According to SCAN, a (100)-oriented surface of ordered In₀.₈Ga₀.₂As (Imm2, no. 44) (d_slab = 8.6 Å) has a calculated smallest direct gap of 1.023 eV. Experimentally, In0.8Ga0.2As (alloy, zinc blende, F-43m) has a band gap of 0.55 eV (film, 77 K, photoluminescence).
At the revPBE level, a (100)-oriented surface of ZnSiO₃ (C2/m, no. 12) (d_slab = 14.9 Å) shows an electron affinity of 4.58 eV.
At the r²SCAN level, the (0001) surface of 4H-Ag (P63/mmc) (4.8 Å film) shows a work function of 4.55 eV. When Ag (phase not stated) is measured, the work function is 4.26 eV (polycrystal, not well substantiated, photoelectric).
According to r2SCAN+rVV10, the (0001) surface of ScInO3 (R-3) (4.7 Å film) has an electron affinity of 2.94 eV.
According to EAM (force field), Na (Pm-3n, no. 223) has a volume of 40.1 Å³/atom. In the lab, Na (Im-3m) shows a volume of 37.71 Å³/atom (5 K, diffraction).
According to PBE, a neutral Hf-on-Ti antisite defect (site 1 of 2) in ordered Hf₀.₂₅Ti₀.₇₅O₂ (P-4m2, no. 115) (simulation box of 48 atoms) has a mean outward shift of the defect site's first shell of neighbours of 0.080 Å and a largest shift of a host atom of 0.107 Å.
At the PET-OMAD-S (machine-learned potential) level, an I dopant on a Te site (site 2 of 6) in InSb₃Te₆ (R3m, no. 160) (1/24 substitution) (remark: doubtful: it includes the strain energy of another functional's geometry) shows a substitution energy of -0.22 eV.
At the PBEsol level, Fe2PdCo3Ni3 (P31m) shows an energy of formation of 0.04 eV/atom.